First-principles data

[DFT-PBEsol] face-centered cubic Pt, pressure: 8 GPa: computed VBM–CBM gap = 0.00 eV [experiment: Pt (Fm-3m) at ambient pressure: band gap 0 eV (a metal, no gap)]
[revPBE] CoMnSeTe, 2D sheet (remark: doubtful: it includes the strain energy of another functional's geometry): ΔHf = -0.24 eV per atom
[EAM (force field)] Co3Ni4Cu (space group P4mm), +2% uniaxial strain along [100]: cell volume per atom = 11.2 Å³ per atom
[WC] CsHINa (space group P4mm, #99): softest optical mode frequency at q = 0 (negative if unstable) = 32.51 cm-1
[DFT-r2SCAN] CaF2-type CoSi2, (001)-plane biaxial strain: -0.8%: DOS within ~0.2 eV of EF = 0.320 states/eV per atom, mean magnitude of the group velocity on the Fermi surface = 7.847 10⁵ m/s, strain energy Es = 1.026 meV/atom, ⟨σ∥⟩ (tension positive) = -1.681 GPa
[DFT-PBEsol] Al2GaN3 (space group P3m1, #156), ordered P3m1 structure with 33% unlike-atom pairs: cell volume per atom = 10.8 Å³ per atom
[DFT-PBEsol] Sc3Ga2AlN6 (space group C2/m): directional harmonic mean hole mass ⟨1/mh*⟩⁻¹ = 0.543 m0
[PET-OMAD-S (machine-learned potential)] alpha-Bi (remark: without LO-TO splitting): top zone-centre optical mode = 91 cm-1 [experiment: highest zone-centre phonon 100 cm⁻¹ (rhombohedral, inelastic neutron scattering)]
[DFT (LDA)] Ge3N8Si3 (space group Pm, #6), (001)-plane biaxial strain: +0.75%: me* = 0.43 m0
[AM05] HfS2Se2Sn, 2D sheet: electron work function = 5.80 eV
[PET-OMat-S (machine-learned potential)] WPtTe4 (space group P-3m1) (remark: doubtful: it relaxed to a cell whose proportions differ from the given one's by over 8%): bulk modulus K = 20 GPa
[DFT-r2SCAN] Co6NbTi (space group P4/mmm, #123), (001)-plane biaxial strain: +1.5%: εzz (z normal to the (001) plane) = -1.499 %
[MACE-MPA-0+D3(BJ) (machine-learned potential)] Ca4Se3Te (space group Cm, #8): ΔHf = -1.66 eV per atom
[AM05] cubic HfO3Pb (remark: without LO-TO splitting): top zone-centre optical mode = 571 cm-1
[DFT (LDA)] CaGaN (space group P4/nmm, #129), (001)-plane biaxial strain: -0.8%: computed VBM–CBM gap = 0.00 eV
[DFT-PBEsol] In2Se4Zn (space group Ama2, #40): me* = 0.09 m0
[rigid-ion Morse (force field)] tetragonal O2Zr, (001)-plane biaxial strain: -1% (remark: doubtful): cell volume per atom = 10.8 Å³ per atom [experiment: unstrained O2Zr (P42/nmc): volume 11.16 Å³/atom (diffraction)]
[rSCAN] I3PbTl (space group Pm-3m, #221): me* = 0.17 m0
[HSE06@PBE] Pb3Se2Te (space group C2/m, #12): computed smallest direct gap = 0.510 eV
[DFT-PBE] S2Ti, 2D sheet (remark: doubtful: so small a gap may close between the k-points): computed VBM–CBM gap = 0.06 eV
[CHGNet 0.3.0 (machine-learned potential)] MoN4Ti2Zr (space group R3m, #160), pressure: 4.5 GPa: cell volume per atom = 10.2 Å³ per atom
[DFT-PBEsol] CoGe2Pd3Si2 (space group Pm, #6): cell volume per atom = 14.4 Å³ per atom
[PBE+D3(BJ)] BiNaS2 (space group R-3m, #166), (0001)-plane biaxial strain: -1.5%: cell volume per atom = 22.8 Å³ per atom
[DFT-PBEsol] pyrite-type OsSe2: cell volume per atom = 17.5 Å³ per atom [experiment: volume 17.52 Å³/atom (diffraction)]
[DFT-PBEsol] CdHgS2 (space group P3m1), +1.5% biaxial strain in the (0001) plane, other dimensions held: average nearest-neighbour interatomic distance = 2.560 angstrom, shortest Hg–neighbor distance in the first coordination shell = 2.569 angstrom, longest Hg bond length in the first coordination shell = 2.578 angstrom
[DFT (LDA)] cubic CdS (space group F-43m, #216), (001)-plane biaxial strain: -1.5%: cell volume per atom = 23.7 Å³ per atom [experiment: unstrained CdS (F-43m): volume 24.81 Å³/atom (diffraction)]
[MACE-MPA-0 (machine-learned potential)] CrMo2N4Ta (space group P3m1, #156): cell volume per atom = 10.0 Å³ per atom
[PBE+D3(BJ)] Cu2WS2Se2 (space group Fmm2), at 4 GPa: longest Se bond length in the first coordination shell = 2.399 angstrom, (V − V0)/V0 = -9.543 %
[GW (G0W0@LDA)] tetragonal O3PbTi, -1.6% [110] uniaxial strain: computed smallest direct gap = 4.139 eV
[SevenNet-0 (machine-learned potential)] BaHf2O6Sn (space group Pmm2, #25): ΔHf = -2.99 eV per atom
[TPSS] CdHgTe2 (space group P3m1, #156), (0001)-plane biaxial strain: +1%: strain energy Es = 1.445 meV/atom, ⟨σ∥⟩ (tension positive) = 0.634 GPa
[DFT-HSE06] In4SSeTe2 (space group P3m1, #156), -1% [11-20] uniaxial strain (remark: doubtful: the step to a band edge, which was taken from another method's bands, may not hold here): computed VBM–CBM gap = 0.63 eV